Simulation summary

Bi₁₇Sc₆O₃₃(BO₃) (P1, No. 1) by r2SCANh => cell volume per atom 15.9 A^3/atom
K₂CuSb (potassium copper antimonide) (Cmcm, No. 63) by DFT (r2SCAN) => shear elastic modulus 9 GPa, Young's modulus (Y) 23 GPa
CdAlON (Pca2₁, No. 29) by DFT (r2SCAN) => shear elastic modulus 62 GPa, Young's modulus (Y) 163 GPa
GaSiTe (R-3m, No. 166) by r2SCAN+rVV10 => total magnetic moment per atom 0.00 μB per atom
Ba₂MgH₆ (barium magnesium hydride) (P-3m1, No. 164) by hybrid DFT (HSE06) => cell volume per atom 14.0 A^3/atom
SrGaN (strontium gallium nitride) (P4/nmm, No. 129) by hybrid DFT (HSE06) => formation energy per atom -0.56 eV atom⁻¹
ZnS (zinc sulfide) (P6₃mc, No. 186), (11-23) slab by DFT (r2SCAN) (remark: perhaps lowered by a distortion) => surface energy 0.72 J/m^2
Ti₃AlC₂ MAX phase by r2SCAN+rVV10 => shear elastic modulus 141 GPa, Young's modulus (Y) 332 GPa [measured: shear modulus 124 GPa (295 K, pulse-echo ultrasound), Young's modulus 297 GPa]
CdZnSn₂Sb₄ (cadmium zinc tin antimonide) (I-4, No. 82) by r2SCAN+rVV10 => compression modulus 47 GPa
Zr2TiSnO8 (P2) by DFT (r2SCAN) => compression modulus 188 GPa
RhIrO4 (Cmmm), (010) surface by DFT (r2SCAN) => surface energy 1.43 J/m^2
CaSi₇N₁₀ (Pc, No. 7) by DFT (r2SCAN) => formation energy per atom -1.28 eV atom⁻¹
Ag24ReP23S24 (Cm) by DFT (r2SCAN) => crystal density 4.70 g/cm³, decomposition energy (negative if stable) 92 meV atom⁻¹, cohesive energy 3.25 eV atom⁻¹
ordered Mg₀.₅Zn₀.₅S (Pmn2₁, No. 31) by hybrid DFT (HSE06) => computed minimum direct energy gap 3.89 eV
CePt4B (P6/mmm) by DFT (r2SCAN) (remark: the magnetic order is undecided) => total magnetic moment per atom 0.16 μB per atom
Na₂MgSnTe₄ (sodium magnesium tin telluride) (I222, No. 23) by r2SCAN+rVV10 => total magnetic moment per atom 0.00 μB per atom
Cu₃SbTe₄ (I-42m, No. 121) by DFT (r2SCAN) => computed Eg 0.00 eV
RhGeTe₄ (C2/m, No. 12), (100) slab by r2SCAN+D4 => work function Φ 5.02 eV
Sr₆P₃N (R-3, No. 148) by an optimally tuned hybrid (PBE-based) => tuned percentage of short-range HF exchange 21.2 %, quadratic spread of the Wannier function used to tune the functional 3.32 Å²
Y4SiTe3 (Cmmm) by r2SCAN+rVV10 => crystal density 5.64 g/cm³, decomposition energy (negative if stable) 9 meV atom⁻¹, cohesive energy 5.19 eV atom⁻¹, Fermi-level density of states 0.39 per eV per atom
Ti₃N₂ (titanium nitride) (R-3c, No. 167), interstitial nitrogen (Nᵢ) by DFT (r2SCAN) => N binding energy (one added atom) 2.87 eV, volume change on inserting one N atom 2.0 Å3, M_tot(host cell + one N atom) − M_tot(host cell) 0.00 μ_B
Dy₃CoGe₃ (dysprosium cobalt germanide) (C2/m, No. 12) by DFT (r2SCAN) => formation energy per atom -0.85 eV atom⁻¹
intermetallic TmPtGa (Pnma, No. 62), (210) slab by RPBE => RPBE E_ads(N₂, molecular) -0.20 eV
tellurobismuthite (Bi₂Te₃) by hybrid DFT (HSE06) => free-standing single-layer band gap calculated with the HSE06 hybrid functional 1.52 eV